{"compound": "B1 ZrC", "system": "NSP calculation", "method": "r2SCAN", "V/N [A^3/atom]": 13.1, "measured": "ZrC (Fm-3m): volume = 12.98 Å³/atom (298 K, diffraction)"}
{"compound": "CaMnNbN3", "space_group": "Cc", "method": "r2SCAN", "bulk modulus B [GPa]": 115}
{"compound": "Co3Ge", "space_group": "Immm", "method": "r2SCAN", "largest atomic magnetic moment [μB]": 1.88, "saturation magnetization [T]": 1.28, "absolute spin polarisation at the Fermi level [%]": 63, "lowest energy among non-FM spin configurations, referenced to FM [meV per magnetic atom]": 96}
{"compound": "LiBa3RuNb4O15", "space_group": "Cm", "method": "r2SCAN", "largest atomic magnetic moment [μB]": 0.58, "saturation magnetization [T]": 0.00, "lowest energy among non-FM spin configurations, referenced to FM [meV per magnetic atom]": -68}
{"compound": "Cu3Cr2F17", "space_group": "C2/m", "method": "r2SCAN+U+rVV10", "bulk modulus B [GPa]": 43}
{"compound": "Ba2AsI", "space_group": "R-3m", "system": "light: lamp, lifetime: 1, gap: HSE06, bands: semilocal", "method": "HSE06, with r2SCAN's spin-orbit correction", "calculated band gap Eg in the photovoltaic cell [eV]": 1.87}
{"compound": "Be4SiO3N2", "space_group": "Cmc21", "method": "r2SCAN", "V/N [A^3/atom]": 7.5}
{"compound": "NaTaWN4", "space_group": "P21/m", "method": "r2SCAN", "total magnetic moment per atom [Bohr magnetons per atom]": 0.00}
{"compound": "TiVZn6", "space_group": "Fm-3m", "method": "r2SCAN", "largest atomic magnetic moment [μB]": 1.81, "saturation magnetization [T]": 0.00, "absolute spin polarisation at the Fermi level [%]": 0.00, "lowest energy among non-FM spin configurations, referenced to FM [meV per magnetic atom]": -89}
{"compound": "NbWCo2", "space_group": "P-3", "method": "r2SCAN", "V/N [A^3/atom]": 14.1}
{"compound": "beta-SrCN2", "space_group": "R-3m", "method": "G0W0 from r2SCAN", "min. Eg^dir (G0W0, r2SCAN start) [eV]": 6.48, "minimum direct gap minus fundamental gap from G0W0 on top of r2SCAN [eV]": 0.97}
{"compound": "Y9Sb7O24", "space_group": "R3", "method": "diffusion Monte Carlo on cohesion (with LDA's fixed nodes)", "E_coh (DMC) [eV per atom]": 5.82}
{"compound": "NiSc2O4", "space_group": "Cmc21", "method": "r2SCAN+U", "density [g cm⁻³]": 4.82, "energy relative to the most stable decomposition products [meV/atom]": 84}
{"compound": "MnAlZrO5", "space_group": "P4mm", "method": "r2SCAN+U", "formation enthalpy [eV per atom]": -2.81}
{"compound": "Sn3VO5", "space_group": "P4mm", "method": "r2SCAN+U+rVV10", "formation enthalpy [eV per atom]": -1.79}
{"compound": "TiGeNOF9", "space_group": "P213", "method": "DD-r2SCANH with spin-orbit coupling", "calculated band gap [eV]": 9.03}